Simulation summary

Task: estimate the r²SCAN0 result for C14 HfAl2 [P63/mmc].
Answer: cell volume per atom 17.0 Å^3/atom

Task: estimate the PBEsol result for monoclinic NaSbS2.
Answer: cell volume per atom 23.2 Å^3/atom
Measurements on NaSbS2 (P-1) find a volume of 23.95 Å³/atom (diffraction).

Task: estimate the LDA result for MAX-phase Ti2AlN.
Answer: cell volume per atom 12.6 Å^3/atom

Q: What does revPBE+D3 give for tetragonal Na2ZnGe2Se6 [I4/mcm]?
A: The cell volume per atom is 24.2 Å^3/atom.
In experiments on it, the volume is 25.62 Å³/atom (293 K, diffraction).

Task: estimate the B3LYP result for pyrite-type MnTe2.
Answer: cell volume per atom 30.3 Å^3/atom
When it is measured, the volume is 27.89 Å³/atom (diffraction).

Q: What does r²SCAN+D3 give for full-Heusler Ni2HfSn [Fm-3m]?
A: The cell volume per atom is 14.9 Å^3/atom.
As measured, it has a volume of 15.19 Å³/atom (diffraction).

Task: estimate the revPBE result for delafossite CoPdO2 [R-3m].
Answer: cell volume per atom 10.8 Å^3/atom

Q: What does PBE give for YGa2 [P6/mmm]?
A: The cell volume per atom is 21.1 Å^3/atom.
Experimentally, YGa2 (P6/mmm) has a volume of 21.10 Å³/atom (diffraction).

Q: What does r²SCAN+D4 give for alpha-SrSiO3 [C2/c]?
A: The cell volume per atom is 14.8 Å^3/atom.
In experiments on it, the volume is 14.87 Å³/atom (293 K, diffraction).

Task: estimate the rVV10 result for Ba [Im-3m].
Answer: cell volume per atom 59.8 Å^3/atom
Experimentally, it has a volume of 63.44 Å³/atom (300 K, diffraction).

Q: What does AM05 give for orthorhombic CuSe3Br [Pmna]?
A: The cell volume per atom is 26.5 Å^3/atom.
When it is measured, the volume is 24.80 Å³/atom (diffraction).

Q: What does PBE0 give for orthorhombic LaNi [Cmcm]?
A: The cell volume per atom is 22.9 Å^3/atom.

Q: What does RPBE give for monoclinic Tl2BiP2S7 [C2/c] (remark: it relaxed far from the starting structure)?
A: The cell volume per atom is 32.5 Å^3/atom.
As measured, it has a volume of 25.30 Å³/atom (175 K, diffraction).

Task: estimate the rVV10 result for monoclinic CuNb3O8 [P21/c].
Answer: cell volume per atom 12.0 Å^3/atom
Experiment gives it a volume of 11.67 Å³/atom (diffraction).

Q: What does BEEF-vdW give for orthorhombic ZnSiN2 [Pna21]?
A: The cell volume per atom is 10.6 Å^3/atom.

Q: What does SCAN give for tetragonal NdB4 [P4/mbm]?
A: The cell volume per atom is 10.7 Å^3/atom.
Measurements on it find a volume of 10.56 Å³/atom (diffraction).

Q: What does B3LYP give for α-BiB3O6 [C2] (remark: it relaxed far from the starting structure)?
A: The cell volume per atom is 12.3 Å^3/atom.
Experiment gives it a volume of 11.13 Å³/atom (diffraction).

Task: estimate the r²SCAN+D3 result for rhombohedral LuFe2O4 [R-3m] (remark: D3 may have made this false).
Answer: cell volume per atom 11.9 Å^3/atom
Experiment gives it a volume of 12.34 Å³/atom (diffraction).

Q: What does BEEF-vdW give for CrB-type NbB?
A: The cell volume per atom is 11.5 Å^3/atom.
Experiment gives NbB (Cmcm) a volume of 11.39 Å³/atom (diffraction).

Task: estimate the BEEF-vdW result for hexagonal TbB2 [P6/mmm].
Answer: cell volume per atom 12.3 Å^3/atom
In the lab, it shows a volume of 12.20 Å³/atom (diffraction).

Q: What does B3LYP give for rhombohedral Ca2N [R-3m]?
A: The cell volume per atom is 24.5 Å^3/atom.
As measured, Ca2N (R-3m) has a volume of 24.02 Å³/atom (298 K, diffraction).

Task: estimate the r²SCAN+D3 result for Heusler Pd2TiSn [Fm-3m].
Answer: cell volume per atom 16.2 Å^3/atom

Q: What does r²SCAN+D4 give for CsCl-type TiFe?
A: The cell volume per atom is 12.6 Å^3/atom.
Experimentally, it has a volume of 13.18 Å³/atom (diffraction).

Q: What does HSE06 give for NiAs-type PtSn [P63/mmc]?
A: The cell volume per atom is 20.2 Å^3/atom.
Measurements on it find a volume of 19.78 Å³/atom (diffraction).